DFT results

WC gives ordered BaMgAl0.75Ga0.25 (space group I4mm) (remark: doubtful: it includes the strain energy of another functional's geometry) an energy of mixing from BaMgGa and BaMgAl in the P4/nmm structure of 1.13 meV/atom.

r²SCAN predicts that Zr_Hf in Hf2Nb2Ti3C7 (hafnium niobium titanium carbide) (space group R-3m) (16.7% Zr) has a lattice constant a of 3.165 Å, a lattice constant c of 54.09 Å, a mean distance from the doped site to its 6 nearest neighbours of 2.295 Å and a change in volume per atom of 0.237 %.

In the lab, Sr2ScRuO6 (P21/c) shows an ordered moment of 1.97 μB (for Ru, 3 K, neutron powder diffraction). r²SCAN gives Sr2ScRuO6 (strontium scandium ruthenium oxide) (space group R-3) (remark: not the ground state) a largest spin moment on one atom of 1.766 μB.

r²SCAN gives Pt3Al (space group Pm-3m) a Poisson's ratio (Hill average) of 0.321, a longitudinal speed of sound in a polycrystal of 4.721 km/s, a transverse speed of sound in a polycrystal of 2.425 km/s and an elastic Debye temperature of 329.9 K.

vdW-DF-cx predicts that Hf_Zr (14-fold site) in MgZr6N (magnesium zirconium nitride) (space group P-1) (1 in 18) (remark: doubtful: it includes the strain energy of another functional's geometry) has a substitution energy of 0.09 eV.

PET-OMat-S (machine-learned potential) predicts that a (110)-oriented intermetallic Pd5Ni surface (space group P4/mmm) (7.7 Å film) has a surface energy of 1.57 J/m².

r²SCAN gives a (100)-oriented intermetallic ZrRhPdAl surface (space group I-4m2) (8.3 Å film) a work function of 3.91 eV.

HSE12s predicts that a (11-20)-oriented Sc2SiSe surface (space group R-3m) (3.8 Å film) has a calculated band gap of 0.92 eV.

HSE03 predicts that the (100) facet of GdOCl (gadolinium oxychloride) (space group P4/nmm) (9.7 Å film) has a net moment of 2.33 μB per atom.

r²SCAN gives Hf4Co7Si6 (hafnium cobalt silicide) (space group Im-3m) a density of states within about 0.4 eV of the Fermi level of 0.487 states/eV per atom.

HISS predicts that a (11-20)-oriented film of IrRhZn4Si2 (iridium rhodium zinc silicide) (about 8 Å thick, with Co for the outermost Ir) has a density of states within about 0.2 eV of the Fermi level of 0.213 states/eV per atom.

HSE03 gives Ni2Si (dinickel silicide) (space group P-62m) a density of states within about 0.2 eV of the Fermi level of 0.220 states/eV per atom.

r²SCAN gives Br_Se in Y6P3TeSe2 (space group P-1) (1 in 6) a lattice constant a of 4.060 Å, a lattice constant b of 8.298 Å, a lattice constant c of 9.236 Å, a mean distance from the doped site to its 6 nearest neighbours of 3.111 Å and a change in volume per atom of 0.501 %.

PBEsol predicts that Ti_Ta (6-fold site) in Ta4AlC3 MAX phase (12.5% Ti) has a density of states within about 0.4 eV of the Fermi level of 0.249 states/eV per atom.

HSE06 gives Hf_Ti (site 1 of 7) in intermetallic Ti13Nb3 (space group Amm2) (1 in 26) a density of states within about 0.4 eV of the Fermi level of 0.781 states/eV per atom.

PBEsol gives Cd_Ga (site 1 of 3) in intermetallic La2Pt3InGa4 (space group C222) (1 in 12) a substitution energy of 1.18 eV.

r2SCAN+SOC predicts that the (10-10) surface of Sc2Ir3Ga (space group P-3m1) (7.6 Å film) has a work function of 4.04 eV.

r²SCAN predicts that ordered In0.4Ga0.6As0.4Sb0.6 (space group Imm2) has a volume of 28.7 Å³ per atom.

TM gives Vac_U (q = 0) in Rb2UO4 (rubidium uranate) (space group I4/mmm) (35-atom cell) a net spin moment of the cell of 6.001 μB and a largest spin moment on one atom of 0.811 μB.

r²SCAN gives Zn_Cd in ordered Mg0.5Cd0.5Se0.5Te0.5 (space group R3m) (6.25% Zn) a calculated widest gap near the Fermi level of 1.567 eV and a calculated gap between filled and empty levels of 1.567 eV.

HSE06 gives O_i (q = 0) in intermetallic Y2Ir3Zn (space group R-3m) (24-atom cell) a density of states within about 0.4 eV of the Fermi level of 0.464 states/eV per atom.

PBEsol predicts that a neutral Ge vacancy (site 2 of 3) in La2NiAu3Ge4 (space group P-4m2) (30-atom cell, from the pure elements) has a defect formation energy of 0.73 eV.

PBEsol predicts that MoRuIrO6 (molybdenum ruthenium iridium oxide) (space group P3m1) has a volume of 9.5 Å³ per atom.

MACE-MPA-0 (machine-learned potential) gives ordered Ba0.875Sr0.125S (space group P-6m2) an energy of formation of -2.00 eV per atom.

r2SCAN+SOC predicts that hexagonal pentatitanium trisilicide has a density of states within about 0.4 eV of the Fermi level of 0.637 states/eV per atom.

r²SCAN predicts that NiAl (nickel monoaluminide) (space group I4_1/amd) has a lattice constant a of 3.469 Å and a lattice constant c of 7.893 Å.

PBEsol predicts that a neutral Mn vacancy in MnHgSe2 (space group P63/mmc) (32-atom cell) has a density of states within about 0.4 eV of the Fermi level of 0.461 states/eV per atom, a spin polarisation near the Fermi level of -14.11 %, a net spin moment of the cell of 17.87 μB and a largest spin moment on one atom of 2.662 μB.

MS-B86bl gives Rh_As (q = 0) in BaFeRhAs2 (barium iron rhodium arsenide) (space group I-4m2) (25-atom cell) (remark: doubtful: the cells may be in different spin or electronic states, so their differences needn't come from the stated change) a density of states within about 0.4 eV of the Fermi level of 0.684 states/eV per atom and a net spin moment of the cell of 10.92 μB.

HSE06 gives ordered Zn0.2Cd0.8S0.4Te0.6 (space group Cm) a calculated band gap of 1.16 eV.

r2SCAN+D3(BJ) predicts that a neutral Zn-on-Sc antisite (next to 4 Al, 3 Pd and 1 Zn) in Sc4PdZnAl2 (space group R-3m) (32-atom cell, from the pure elements) has a defect formation energy of 0.83 eV.

r2SCAN+D3(BJ) gives Sc substituting for Mo in ZrMo2VS8 (space group Imm2) (1 in 4) a density of states within about 0.4 eV of the Fermi level of 0.392 states/eV per atom, a spin polarisation near the Fermi level of 20.35 %, a net spin moment of the cell of 3.559 μB and a largest spin moment on one atom of 1.045 μB.

r²SCAN predicts that Y_Ga (q = 0) in intermetallic YAu2Ga2 (space group I4/mmm) (25-atom cell, from the pure elements) has a defect formation energy of 0.11 eV.